In25Se24 in #12
functional: r²SCAN+rVV10
volume: 30 Å³ per atom

HfTe4 in #11
functional: r²SCAN+D4
exfoliation energy: 12.7 meV/Å²

(10-10) Ge2Nb9S6 surface in #189
functional: r²SCAN
surface energy: 0.8 J/m²

ScHfRe3Al in P63mc
functional: GGA-PBEsol
density: 13.45 g/cm³
energy above competing phases: -7 meV/atom
states at Fermi level: 0.46 per eV per atom

Sn8W8O33 in #1
functional: r²SCAN+U
density: 7.36 g/cm³
energy above competing phases: 43 meV/atom

Ga6SnIO13F3 in #8
functional: optB86b-vdW
volume: 11 Å³ per atom

Ca24Mg7PdO32 in #12
functional: PBE0
volume: 13 Å³ per atom

Mg2ZnBeTe4 in I-42m
functional: r²SCAN
formation energy: -0.7 eV per atom

Mn5Fe5Ga2 in #12
functional: r²SCAN
net magnetic moment: 1.9 μB per atom

Ac2Te3O12 in #15
functional: r²SCAN
hole self-trapping energy: 1.12 eV
depth of the self-trapped hole's level: 3.03 eV
depth of the level of a hole self-trapped on O: 3.03 eV

SrB5C2N3 in #63
functional: r²SCAN
volume: 13 Å³ per atom

MoTeF10 in #4
functional: HSE
calculated least direct gap: 3.42 eV

CsPd3 in #148
functional: r²SCAN
volume: 28 Å³ per atom

Rb2ThO3 in #71
functional: HSE
calculated band gap: 4.0 eV

(0001) Nb2HgC surface in #164
functional: r²SCAN
remark: on (0001), next to Hg
energy of H2O's fragments side by side in r2SCAN: 0.96 eV

Ta2FeAl3 in R-3m
functional: r²SCAN
formation energy: -0.4 eV per atom

(130) Pt2CuB surface in #63
functional: r²SCAN
surface energy: 1.3 J/m²

MgIn2SiP4 in I-42m
functional: r²SCAN+rVV10
volume: 23 Å³ per atom

LiSc2PSe2 in P-3m1
functional: evGW0
calculated band gap: 1.3 eV

NiIrSb3 in #62
functional: GGA-PBEsol
formation energy: -0.1 eV per atom

Tl2ZrO3 in #63
functional: r²SCAN
formation energy: -2.2 eV per atom

beta-Nb2N
functional: r²SCAN
formation energy: -1.1 eV per atom
measured: formation enthalpy -255.6 kJ/mol (298.15 K, combustion bomb calorimetry)

ZnGa2GeP4 in I-42m, (103) surface
functional: r²SCAN
surface energy: 1.0 J/m²

Hf15Re9Ir8 in #216
functional: r²SCAN
formation energy: -0.7 eV per atom

BaMgSbCl in R-3m
functional: r²SCAN+rVV10
formation energy: -1.7 eV per atom

Cs2TlBiSe3 in #2
functional: r²SCAN+rVV10, from the elastic constants
longitudinal sound speed of a polycrystal: 1.83 km/s
shear sound speed of a polycrystal: 0.94 km/s
Debye temperature from the elastic constants: 91 K

WCo3Ni2 in P-62m
functional: r²SCAN
remark: the magnetic order is undecided
net magnetic moment: 0.8 μB per atom

Sc9Ge11 in #59
functional: r²SCAN
calculated band gap: 0.0 eV

(10-11) C14 ZrAl2 surface in #194
functional: r²SCAN
surface energy: 1.8 J/m²

(112) CdZnS2 surface in #115
functional: the study of adsorption in HSE06+D4 (starting from r²SCAN's structures)
adsorption energy of CO by HSE06+D4: -0.39 eV

Zn11InTe8Se4 in #1, NM calculation
functional: r²SCAN+rVV10
formation energy: -0.6 eV per atom

La2AcNi6B6C3 in #69
functional: r²SCAN
density: 7.45 g/cm³
energy above competing phases: 32 meV/atom
cohesive energy: 5.95 eV/atom
states at Fermi level: 0.35 per eV per atom